First-principles data

In experiments on unstrained LuTaO4 (M'-type fergusonite, P2/a, P2/c), the static permittivity is 16.2 (ceramic, 300 K, infrared reflectivity fit). According to PBEsol, M'-LuTaO4 in P2/c (+2.4% biaxial strain in the (100) plane, other dimensions held) has a static relative permittivity of 27.